{"compound": "CrVO4", "space_group": "I41md", "method": "r2SCAN+U", "max. atomic moment [μB]": 2.30, "saturation magnetization [T]": 0.60, "energy change from FM to the most stable non-FM ordering [meV per magnetic atom]": 19, "experiment": "CrVO4 (Cmcm): ordered moment = 2.1 μB (powder, for Cr, 4.2 K, low-resolution neutron diffraction)"}
{"compound": "CoFe4O8", "space_group": "R3m, rhombohedral", "method": "r2SCAN+U", "max. atomic moment [μB]": 3.88, "saturation magnetization [T]": 0.41, "energy change from FM to the most stable non-FM ordering [meV per magnetic atom]": -297}
{"compound": "LuVO3", "space_group": "Cc, monoclinic", "method": "r²SCAN", "remark": "the magnetic order is undecided", "max. atomic moment [μB]": 1.50, "saturation magnetization [T]": 0.41, "energy change from FM to the most stable non-FM ordering [meV per magnetic atom]": 0.1, "experiment": "LuVO3 (Pnma): ordered moment = 1.2 μB (single crystal, for V, single-crystal neutron diffraction and spherical neutron polarimetry)"}
{"compound": "Ruddlesden-Popper Sr3Fe2O6", "method": "r2SCAN+U+rVV10", "max. atomic moment [μB]": 3.72, "saturation magnetization [T]": 0.00, "energy change from FM to the most stable non-FM ordering [meV per magnetic atom]": -209}
{"compound": "MnRuAs", "space_group": "P-62m, hexagonal", "method": "r²SCAN", "max. atomic moment [μB]": 3.90, "magnitude of the spin polarization at the Fermi level [%]": 50, "energy change from FM to the most stable non-FM ordering [meV per magnetic atom]": 37}
{"compound": "Li3CuSbO5", "space_group": "P-1, triclinic", "method": "r²SCAN", "max. atomic moment [μB]": 0.67, "saturation magnetization [T]": 0.00, "energy change from FM to the most stable non-FM ordering [meV per magnetic atom]": -2}
{"compound": "FeRuO3F2", "space_group": "P-1, triclinic", "method": "r²SCAN", "max. atomic moment [μB]": 3.63, "saturation magnetization [T]": 0.30, "energy change from FM to the most stable non-FM ordering [meV per magnetic atom]": 2.5}
{"compound": "Li2MnF4", "space_group": "Aea2", "method": "r2SCAN+U", "max. atomic moment [μB]": 4.23, "saturation magnetization [T]": 0.00, "energy change from FM to the most stable non-FM ordering [meV per magnetic atom]": -14}
{"compound": "Ag2NiO2", "space_group": "C2/m, monoclinic", "method": "r²SCAN", "remark": "the magnetic order is undecided", "max. atomic moment [μB]": 0.89, "saturation magnetization [T]": 0.00, "magnitude of the spin polarization at the Fermi level [%]": 0.0, "energy change from FM to the most stable non-FM ordering [meV per magnetic atom]": 0.0}
{"compound": "CsCoF4", "space_group": "P4/mmm, tetragonal", "method": "r2SCAN+U", "max. atomic moment [μB]": 3.08, "saturation magnetization [T]": 0.00, "energy change from FM to the most stable non-FM ordering [meV per magnetic atom]": -129}
{"compound": "rock-salt MnTe", "space_group": "Fm-3m", "method": "r2SCAN+rVV10", "max. atomic moment [μB]": 4.38, "saturation magnetization [T]": 0.00, "energy change from FM to the most stable non-FM ordering [meV per magnetic atom]": -85, "experiment": "MnTe (NiAs type, P63/mmc): ordered moment = 5 μB (for Mn)"}
{"compound": "CaFeO3", "space_group": "P21/c", "method": "HSE06", "max. atomic moment [μB]": 3.87, "saturation magnetization [T]": 0.88, "experiment": "ordered moment = 3.5 μB (for Fe, the larger of two sites' moments, by neutron diffraction)"}
{"compound": "VMn2B2C", "space_group": "Cmmm, orthorhombic", "method": "PBE", "max. atomic moment [μB]": 1.18, "saturation magnetization [T]": 0.00, "magnitude of the spin polarization at the Fermi level [%]": 0.0, "energy change from FM to the most stable non-FM ordering [meV per magnetic atom]": -10}
{"compound": "Cs3NiO2(O2)2", "space_group": "P-1, triclinic", "method": "r2SCAN+U", "max. atomic moment [μB]": 0.78, "saturation magnetization [T]": 0.05, "energy change from FM to the most stable non-FM ordering [meV per magnetic atom]": -4}
{"compound": "La2MnO4", "space_group": "Cmce, orthorhombic", "method": "r²SCAN", "max. atomic moment [μB]": 3.93, "saturation magnetization [T]": 0.00, "energy change from FM to the most stable non-FM ordering [meV per magnetic atom]": -91}
{"compound": "Cs2CuF4", "space_group": "I4/mmm", "method": "r²SCAN", "max. atomic moment [μB]": 0.75, "saturation magnetization [T]": 0.00, "energy change from FM to the most stable non-FM ordering [meV per magnetic atom]": -4}